Simulation summary

formula; space group; functional; average plasma frequency [eV]; experiment
CoCuAl2; Fm-3m, cubic; r2SCAN, from the Fermi surface; 4.41; -
TiMo2Al; Fm-3m; r2SCAN, from the Fermi surface; 5.27; -
Y2Cu2Cd; P4/mbm, tetragonal; r2SCAN, from the Fermi surface; 4.37; -
PaUCo2; Pmma; r2SCAN, from the Fermi surface; 4.28; -
tetragonal BaNi2As2; -; r2SCAN, from the Fermi surface; 4.55; plasma energy = 4.67 eV (single crystal, in the basal plane, 300 K, reflectance)
NaYSi2; Amm2; r2SCAN, from the Fermi surface; 1.91; -
Pt2ZrIn; P63/mmc, hexagonal; r2SCAN, from the Fermi surface; 4.45; -
Ba3RhN3; P63/m, hexagonal; r2SCAN+rVV10, from the Fermi surface; 1.86; -
CaLa3Zn4Te2; R-3m, rhombohedral; r2SCAN, from the Fermi surface; 1.63; -
SrCuSi; P-6m2, hexagonal; r2SCAN, from the Fermi surface; 4.90; -
SrPt3P; P4/nmm; r2SCAN, from the Fermi surface; 3.66; -
Lu8Te; P-62m, hexagonal; r2SCAN+rVV10, from the Fermi surface; 2.71; -
MnFe7; R-3m, rhombohedral; r2SCAN, from the Fermi surface; 5.16; -
Y9C4OI8; Pmmn, orthorhombic; r2SCAN+rVV10, from the Fermi surface; 1.24; -
Ca3Hg4Te; R-3m, rhombohedral; r2SCAN, from the Fermi surface; 3.19; -
Na3Y4Ir2I6; Pm, monoclinic; r2SCAN+rVV10, from the Fermi surface; 1.99; -
LaZn2; Imma, orthorhombic; r2SCAN, from the Fermi surface; 3.59; -
TaWTe; P4/nmm; r2SCAN, from the Fermi surface; 3.70; -
SrCuPH; P4/nmm, tetragonal; r2SCAN, from the Fermi surface; 3.61; -
Ti7Ru4Cu4; I4/mmm, tetragonal; r2SCAN, from the Fermi surface; 2.99; -
LuIrGe; Pnma; r2SCAN+rVV10, from the Fermi surface; 2.46; -
KMnTe2; I-4m2, tetragonal; r2SCAN, from the Fermi surface; 2.39; -
Y3Zn11; Immm, orthorhombic; r2SCAN, from the Fermi surface; 4.16; -
SrHgSi; Imma, orthorhombic; r2SCAN, from the Fermi surface; 3.96; -